Calculated properties

rVV10 predicts that V2MoTe6 (space group C2/m) (-1.5% uniaxial strain along [010]) has an average volume per atom of 26.0 Å3/atom.
OFR2 predicts that Ta2WSiC4 (space group P3m1) has an average volume per atom of 12.8 Å3/atom.
HSE06 hybrid DFT gives Zn2LaBaSi2 (space group P-3m1, No. 164) an average volume per atom of 24.8 Å3/atom.
Measurements on Ag2O3 (Fdd2) find a volume of 12.36 Å³/atom (diffraction). MACE-MPA-0 (machine-learned potential) gives Ag2O3 (space group Fdd2, No. 43) an average volume per atom of 13.4 Å3/atom.
DFT-LDA predicts that Zr2HfGa5 (space group I4mm) has an average volume per atom of 16.9 Å3/atom.
GGA-PBEsol predicts that MgCaSrSe3 (space group C2/c, No. 15) has an average volume per atom of 25.2 Å3/atom.
HSE06 hybrid DFT gives Nb6W (space group C2/m) an average volume per atom of 17.5 Å3/atom.
GGA-PBEsol predicts that ZnRhRuZr (space group Pmmm, No. 47) has an average volume per atom of 14.9 Å3/atom.
BEEF-vdW gives Mg2C3 (space group Pnnm) an average volume per atom of 12.8 Å3/atom.
MS0 gives Ca6Te2Se3 (space group C2/m, No. 12) an average volume per atom of 31.0 Å3/atom.
GGA-PBEsol gives Tl2SrSnTe4 (space group I-42m) an average volume per atom of 32.5 Å3/atom.
As measured, unstrained Ta (Im-3m) has a volume of 18.01 Å³/atom (diffraction). MS-PBEl gives bcc Ta (-1.2% uniaxial strain along [111]) an average volume per atom of 17.7 Å3/atom.
r2SCAN meta-GGA predicts that NiCu5Pt2 (space group I4/mmm, No. 139) has an average volume per atom of 12.4 Å3/atom.
WC gives Zn3GaCu2 (space group P-4m2, No. 115) an average volume per atom of 15.3 Å3/atom.
r2SCAN meta-GGA predicts that Sn4Pt2Pd (space group Cm, No. 8) has an average volume per atom of 20.7 Å3/atom.
OFR2 gives GaCoRuHf (space group F-43m, No. 216) an average volume per atom of 14.0 Å3/atom.